PBEsol run on BiSi3 [No. 229], under biaxial strain of -1% in the (001) plane finished: atomic volume = 20.1 A^3/atom
PBEsol run on Co5Pd [No. 38], under biaxial strain of -1.5% in the (001) plane finished: atomic volume = 11.0 A^3/atom
SevenNet-0 (machine-learned potential) run on Li2Pd4BiAsO8 [No. 99] finished: atomic volume = 13.3 A^3/atom
GFN1-xTB (tight binding) run on NbSi5C3Ge3 [No. 156], under biaxial strain of +2.4% in the (0001) plane finished: atomic volume = 17.0 A^3/atom
SevenNet-l3i5 (machine-learned potential) run on cubic WO3 finished: atomic volume = 14.4 A^3/atom [experimental value: WO3 (P21/c): volume 13.22 Å³/atom (diffraction)]
PET-OMat-S (machine-learned potential) run on HfSiC2 [No. 156] finished: atomic volume = 13.3 A^3/atom
MACE-MPA-0 (machine-learned potential) run on Bi2RuFeO6 [No. 146], under biaxial strain of +3% in the (0001) plane finished: atomic volume = 13.5 A^3/atom
PET-MAD-S 1.6 (machine-learned potential) run on Ni2GeSi [No. 4], under biaxial strain of -0.5% in the (001) plane (remark: doubtful: it relaxed to a cell whose proportions differ from the given one's by over 8%) finished: atomic volume = 12.3 A^3/atom
GFN1-xTB (tight binding) run on GaAlP2 [No. 156] finished: atomic volume = 21.9 A^3/atom
PET-MAD-S 1.6 (machine-learned potential) run on PbSiGe2 [No. 160] finished: atomic volume = 26.4 A^3/atom
PBE run on alpha-quartz SiO2 [P3221], +1.2% biaxial strain in the (10-10) plane finished: atomic volume = 13.7 A^3/atom [experimental value: unstrained SiO2 (P3221): volume 12.55 Å³/atom (diffraction)]
PBE run on Au2CuIn3Sn6 [No. 8] finished: atomic volume = 26.5 A^3/atom
PET-OMat-S (machine-learned potential) run on YRu2P2 [No. 139], ε_[001] = -2%, uniaxial finished: atomic volume = 15.5 A^3/atom
LDA run on wurtzite InAs [P63mc] finished: atomic volume = 27.6 A^3/atom [experimental value: InAs (F-43m): volume 27.79 Å³/atom (diffraction)]
LDA run on ZrSnSe4 [No. 10] finished: atomic volume = 24.4 A^3/atom
MACE-MPA-0 (machine-learned potential) run on TiAl [No. 187] finished: atomic volume = 16.5 A^3/atom